{"formula": "SmNbO4", "sg": "C2/c", "xc": "revPBE+D3", "static relative permittivity": 21.8, "lab value": "static permittivity 18.8 (ceramic, microwave frequency (GHz))"}
{"formula": "NaH", "sg": "Fm-3m", "xc": "DFT (PBEsol)", "ΔHf [eV atom⁻¹]": -0.22, "lab value": "formation enthalpy -56.28 kJ/mol (298 K)"}
{"formula": "linnaeite (Co3S4)", "xc": "optB88-vdW", "spin contribution to the Co magnetic moment [Bohr magnetons]": 0.60}
{"formula": "NaCl-type TeTm", "case": "explicit 4f valence electrons", "xc": "PBE0", "spin contribution to the Tm magnetic moment [Bohr magnetons]": 1.02}
{"formula": "O4SeSr", "sg": "P21/c", "xc": "HSEsol", "computed Eg [eV]": 6.13}
{"formula": "I4STl6", "sg": "P4/mnc", "xc": "r²SCAN0", "computed Eg [eV]": 3.08, "lab value": "band gap 2.1 eV"}
{"formula": "rock-salt BaO", "sg": "Fm-3m", "xc": "DFT (PBE)", "incompressibility [GPa]": 69, "lab value": "bulk modulus 69 GPa (NaCl type)"}
{"formula": "BiO12P3Pb3", "sg": "Cc", "xc": "SCAN", "a [Å]": 10.388, "cell length b [Å]": 14.665, "unit cell dimension c [Å]": 8.992, "∠(a, c) [deg]": 125.22}
{"formula": "alpha-BeO4S", "xc": "r2SCAN meta-GGA", "energy of cohesion [eV atom⁻¹]": 4.97}
{"formula": "MnSiO3", "sg": "P21/c", "xc": "rVV10", "remark": "in its own antiferromagnetic order", "magnetic moment [μB per atom]": 0.00}
{"formula": "Ba4Cl2Ge3S9", "sg": "P63", "xc": "LAK", "ΔHf [eV atom⁻¹]": -1.64}
{"formula": "Ca2CuO3", "sg": "Immm", "xc": "SCAN", "V/N [Å³/atom]": 12.3, "lab value": "volume 12.56 Å³/atom (diffraction)"}
{"formula": "AsFe2", "sg": "P4/nmm", "xc": "revPBE+D3", "V/N [Å³/atom]": 12.1, "lab value": "volume 13.10 Å³/atom (diffraction)"}
{"formula": "CsCl-type CdTm", "sg": "Pm-3m", "xc": "RPBE", "elastic constant C33 [GPa]": 72.5, "elastic constant C44 [GPa]": 42.5, "elastic constant C66 [GPa]": 42.5}
{"formula": "B3Ba5FO9", "sg": "Pnma", "case": "geometry optimized with r2SCAN", "xc": "HISS", "computed lowest direct bandgap [eV]": 6.48, "lab value": "optical gap 5.42 eV (orthorhombic, Sr5(BO3)3F type, single crystal, 80 K, optical absorption)"}
{"formula": "B6Eu", "sg": "Pm-3m", "xc": "DFT-LDA", "G (polycrystalline average) [GPa]": 112, "isotropic Young's modulus [GPa]": 274, "Poisson's ratio (polycrystalline average)": 0.227, "elastic constant C11 [GPa]": 475, "elastic constant C12 [GPa]": 13.5, "elastic constant C13 [GPa]": 13.5, "lab value": "C11 415 GPa (single crystal, 200 K, ultrasonic), C12 42 GPa (single crystal, 200 K, ultrasonic)"}